Computed values

* CoAg [P-6m2], ISPIN = 1: PBE energy difference ΔE relative to the calculation started from ferromagnetic (FM) order 396.2 meV per Co atom
* GaBAs2 [P3m1]: CHGNet 0.3.0 (machine-learned potential) volume 18 A^3/atom
* Hf3ZrN2 [Cc]: PBE density of states N(E) averaged over approximately EF ± 0.4 eV 0.458 states/eV per atom
* Ir2Hg2O7 [Fd-3m]: PBEsol (remark: doubtful: the average over energy may be far from the value at the Fermi level itself, and can even change the other way) density of states N(E) averaged over approximately EF ± 0.4 eV 0.587 states/eV per atom
* NaMgAs [P4/nmm], +2.4% equibiaxial strain in (001): revPBE+D3(BJ) calculated direct band gap 1.301 eV
* Cd2ZnSe3 [I-4m2], -3% equibiaxial strain in (001): PBE0@PBE calculated direct band gap 2.133 eV; vs observed: unstrained Cd2ZnSe3 (alloy, P63mc): band gap 1.99 eV (295 K, photoluminescence)
* GeSi3C [R3m]: PBE volume 17 A^3/atom
* Fe7NiB4 [Amm2], pressure: 5 GPa: PBEsol magnetic moment 1.1 μB/atom
* ordered Sc0.5In0.25Al0.25N [Cm]: PBE (remark: without LO-TO splitting) highest optical phonon frequency at Γ 630 1/cm
* K3CoF5 [I4/mcm]: PBE+U volume 18 A^3/atom
* ScInGa2O6 [R3], +2.25% biaxial (0001) strain at constant perpendicular cell length: PBEsol average in-plane stress (tensile positive) 9.895 GPa
* Mg2CdGe3O6 [Cm], at 9 GPa: PBEsol lattice parameter along the a axis 13.01 angstrom, length of lattice vector b 2.957 angstrom, c-axis length 7.435 angstrom, D_calc 5.516 g/cm^3, average nearest-neighbour interatomic distance 1.939 angstrom, minimum first-shell distance around Ge 1.837 angstrom